{"compound": "β-Ag2Se", "system": "spin polarization neglected", "method": "r2SCAN+rVV10", "volume [Å³ per atom]": 19.7, "lab value": "Ag2Se (P212121): volume 19.86 Å³/atom (290 K, diffraction)"}
{"compound": "Zr3S", "space_group": "Cmcm", "method": "r2SCAN+rVV10", "volume [Å³ per atom]": 19.4}
{"compound": "Pb3TeO6", "space_group": "C2/m", "method": "vdW-DF-cx", "volume [Å³ per atom]": 15.6}
{"compound": "Ba2CaSeO6", "space_group": "Fm-3m", "method": "r²SCAN", "volume [Å³ per atom]": 13.8}